Computed values

GW (G₀W₀@PBE) predicts that bromellite (BeO) (-3% uniaxial strain along [0001]) has a computed band gap of 10.39 eV. Measurements on unstrained BeO (wurtzite, P63mc) find a band gap of 10.6 eV.

PBEsol predicts that tetragonal barium scandium zirconium oxide (BaSc₂ZrO₆) [P4/mmm] has a computed smallest direct gap of 1.351 eV.

revPBE gives hexagonal copper cadmium arsenide (CuCd₄As₃) [P6̄m2] (at 2 GPa) a density of states within about 0.2 eV of the Fermi level of 0.326 states/eV per atom.

PBE+D3(BJ) gives CdAuP3 [C2/m] (-2% biaxial strain in the (010) plane) a density of states at the Fermi level of 0.221 states/eV per atom.

PBEsol gives tetragonal ordered Sc₀.₅Ga₀.₅N [P4/mmm] a bulk modulus of 210 GPa.

PBE+U predicts that NaTlMnO4 [Cmcm] has a formation energy of -1.45 eV per atom.

PBE predicts that monoclinic GaScSi₂O₇ [C2] has a bulk modulus of 160 GPa.

PBE predicts that Ba2AlTaO6 [P4/mmm] has a bulk modulus of 156 GPa.

LDA gives rocksalt HfN [Fm3̄m] a volume of 11.1 Å³ per atom. In experiments on HfN (Fm-3m), the volume is 11.53 Å³/atom (diffraction).

PBEsol predicts that tetragonal yttrium aluminum oxide (YAlO₃) [I4/mcm] (remark: doubtful: it includes the strain energy of another functional's geometry) has an energy relative to the Pm-3m structure of -83.73 meV/atom.

r2SCAN gives triclinic lithium manganese oxide (LiMnO₂) [P1̄] a largest spin moment on one atom of 3.587 μB. When LiMnO2 (Pmmn) is measured, the ordered moment is 3.69 μB (for Mn, 11 K, neutron powder diffraction).

PET-OMat-S (machine-learned potential) predicts that Sn3Si2C3 [P3m1] (remark: without LO-TO splitting) has a highest zone-center phonon frequency of 972 cm⁻¹.

PBE predicts that GaAlS3 [R32] has a volume of 18.1 Å³ per atom.

PET-OMat-S (machine-learned potential) gives tetragonal tantalum niobium nitride (Ta₃Nb₄N₇) [I4/mmm] (I4/mmm order with 38% unlike pairs) an energy relative to the I4/mmm order with 57% unlike pairs of 8.421 meV/atom.

PBE predicts that trigonal Ga₂AlPAs₂ [P3m1] has a volume of 22.7 Å³ per atom.

PET-OMat-S (machine-learned potential) predicts that tetragonal barium zirconium palladium oxide (Ba₂Zr₂Pd₃O₈) [I4/mmm] has a volume of 15.9 Å³ per atom.

Stillinger-Weber (force field) gives CdHgZn2S4 [P3m1] (P3m1 order with 30% unlike pairs) an elastic Debye temperature of 292.2 K.

vdW-DF-cx gives tetragonal intermetallic CoCu₂ [I4/mmm] (+2% biaxial strain in the (110) plane) a volume of 11.3 Å³ per atom.

SevenNet-0 (machine-learned potential) predicts that LaAl3C3 [P63/mmc] (-1.2% biaxial strain in the (0001) plane) has a volume of 13.2 Å³ per atom.

PBE predicts that tetragonal intermetallic MnFe₃ [P4/mmm] has a net magnetic moment of 1.86 μB per atom.

PBE predicts that monoclinic lutetium niobium oxide (LuNbO₄) [P2/c] (remark: doubtful: it includes the strain energy of another functional's geometry) has a formation energy of -3.03 eV per atom.

PBE predicts that orthorhombic intermetallic BaNiSn₄ [Pnma] has a lattice constant a of 8.416 Å, a lattice constant b of 4.381 Å and a lattice constant c of 18.58 Å.

PBE predicts that LiMnAsO4 [I-4] (+0.8% uniaxial strain along [001]) has a mean electron effective mass of 0.46 electron masses.

PBE+D3(BJ) predicts that SbVSe4 [P63/mmc] has a volume of 22.1 Å³ per atom.

PET-OMat-S (machine-learned potential) predicts that monoclinic ordered FeW₀.₅Mo₀.₅O₄ [P2] has a shear modulus (Hill average) of 46.01 GPa, a Young's modulus (Hill average) of 123.5 GPa, a Poisson's ratio (Hill average) of 0.342, a longitudinal speed of sound in a polycrystal of 5.586 km/s, a transverse speed of sound in a polycrystal of 2.736 km/s and an elastic Debye temperature of 403.1 K.

r2SCAN predicts that hexagonal Co₂PBr [P6̄m2] (-0.5% biaxial strain in the (0001) plane) has a computed band gap of 0.00 eV.

MS2 gives HfTiNbN3 [P-3m1] (P-3m1 order with 0% unlike pairs) (remark: doubtful: it includes the strain energy of another functional's geometry) a formation energy of -1.58 eV per atom.

LDA predicts that rhombohedral intermetallic TaWNi₃Cu [R3m] has a density of states within about 0.2 eV of the Fermi level of 1.212 states/eV per atom.

PBE predicts that tetragonal hafnium tin selenide (HfSnSe₄) [P4/mmm] (on the lattice of HfVSe4) has a density of states within about 0.2 eV of the Fermi level of 0.454 states/eV per atom.

GLLB-SC gives monoclinic PbGe₂SiTe₅ [Cm] (remark: doubtful: the gap is so narrow that the bands may be inverted) a mean electron effective mass of 0.51 electron masses.

r2SCAN predicts that monoclinic Ga₄B₂N₃Sb₃ [Cm] has a density of states within about 0.4 eV of the Fermi level of 0.241 states/eV per atom.

PBEsol gives tetragonal Sn₂GeC [P4̄m2] (+1% biaxial strain in the (001) plane) a computed band gap of 0.00 eV.